Calculated properties

r²SCAN predicts that TbCuSb2 [P4/nmm] has an electron-phonon resistivity at 300 K of 20 μΩ cm.
PBEsol gives cubic EuPb3 [Pm-3m] an electron-phonon resistivity at 300 K of 20 μΩ cm.
PBEsol predicts that ScFe4Al8 [I4/mmm] has an electron-phonon resistivity at 300 K of 21 μΩ cm.
PBEsol + SOC predicts that Ca2Pt2Cd [Immm] has an electron-phonon resistivity at 300 K of 12 μΩ cm.
r²SCAN predicts that tetragonal SrCu2Si2 [I4/mmm] has an electron-phonon resistivity at 300 K of 10 μΩ cm.
r²SCAN predicts that tetragonal CaPd2Ge2 [I4/mmm] has an electron-phonon resistivity at 300 K of 24 μΩ cm.
r²SCAN gives 1T-RhTe2 an electron-phonon resistivity at 300 K of 38 μΩ cm.
PBEsol + SOC gives tetragonal BaPtGe3 [I4mm] an electron-phonon resistivity at 300 K of 21 μΩ cm.
PBEsol + SOC gives hexagonal Ta2N [P-31m] an electron-phonon resistivity at 300 K of 29 μΩ cm. When Ta2N (hexagonal, P63/mmc) is measured, the resistivity is 263 μΩ cm.
PBEsol gives tetragonal Mn3Pt [P-4m2] an electron-phonon resistivity at 300 K of 89 μΩ cm. Experimentally, Mn3Pt (cubic L1_2, Pm-3m) has a resistivity of 65 μΩ cm (single crystal, 300 K, electrical transport).
r²SCAN gives Sc2GeAs [Cmcm] an electron-phonon resistivity at 300 K of 35 μΩ cm.
PBEsol + SOC gives hexagonal BaPt5 [P6/mmm] an electron-phonon resistivity at 300 K of 26 μΩ cm.